{"formula": "tetragonal Sr2ZrTiO6", "sg": "#87", "case": "(100) face, film thickness 5.6 Å", "xc": "DFT-PBEsol", "E_vac − E_CBM [eV]": 1.79}
{"formula": "monoclinic In6As5Sb", "sg": "#8", "xc": "DFT-PBEsol", "cell volume per atom [Å³/atom]": 29.0}
{"formula": "monoclinic Nb2CN", "sg": "#12", "case": "(100) face, film thickness 13.4 Å", "xc": "PET-OMat-S (machine-learned potential)", "surface energy γ [J/m^2]": 1.07}
{"formula": "zinc-blende ZnSe", "sg": "F-43m", "xc": "SevenNet-0 (machine-learned potential)", "cell volume per atom [Å³/atom]": 23.6, "lab value": "volume = 22.76 Å³/atom (diffraction)"}
{"formula": "rhombohedral InGaAsSb", "sg": "#160", "case": "Be incorporated on the Ga sublattice (BeGa), 1 out of 7", "xc": "r2SCAN+rVV10", "remark": "doubtful: it includes the strain energy of another functional's geometry", "substitution energy E_sub [eV]": 0.50}
{"formula": "monoclinic In2Ga2SSe3", "sg": "#8", "xc": "PET-OMat-S+D3(BJ) (machine-learned potential)", "cell volume per atom [Å³/atom]": 26.1}
{"formula": "InBr", "sg": "Cmcm", "case": "sheet, 1 layer", "xc": "vdW-DF2", "IP [eV]": 5.38}
{"formula": "TiMoSe2Te2", "sg": "P3m1", "case": "neutral Se-on-Mo antisite, 24-atom cell", "xc": "rev-vdW-DF2", "density of electronic states g(E) within roughly 0.4 eV on either side of the Fermi level [states/eV per atom]": 0.623}
{"formula": "tetragonal CuSnO2", "sg": "#99", "case": "2D form, 2-layer stack", "xc": "PBE+D3(BJ)", "mean nearest-neighbor separation [angstrom]": 2.025, "out-of-plane distance between the outermost atoms [angstrom]": 5.895, "average layer spacing d_avg [angstrom]": 4.341}
{"formula": "Ru2SnSeS2", "sg": "Pc", "case": "(010) surface, 18.1 Å film", "xc": "DFT (LDA)", "theoretical E_gap [eV]": 0.00}
{"formula": "orthorhombic PbSnO3", "sg": "#63", "case": "(110) face, film thickness 9.3 Å", "xc": "DFT-PBEsol", "surface energy γ [J/m^2]": 0.86}
{"formula": "Si6C5Ge", "sg": "P1", "case": "neutral Si vacancy (site 4 of 6), 36-atom cell, from the pure elements", "xc": "DFT-PBEsol", "E_f [eV]": 4.59}
{"formula": "wurtzite AlP", "case": "Mg incorporated on the Al sublattice (MgAl), 1 out of 18", "xc": "SevenNet-0 (machine-learned potential)", "substitution energy E_sub [eV]": 0.47}
{"formula": "hexagonal Nb3Te4", "sg": "#176", "case": "(0001) face, film thickness 5.4 Å", "xc": "DFT-PBEsol", "density of electronic states g(E) within roughly 0.2 eV on either side of the Fermi level [states/eV per atom]": 0.641}
{"formula": "rhombohedral Sb2S3", "sg": "#166", "case": "2D form, 3-layer stack", "xc": "PBE+D3(BJ)", "remark": "doubtful", "hole eff. mass (directional harmonic avg.) [m₀]": 1.656}
{"formula": "Sr3Ti2RuO9", "sg": "P-3m1", "xc": "HSEsol", "theoretical E_gap [eV]": 0.00}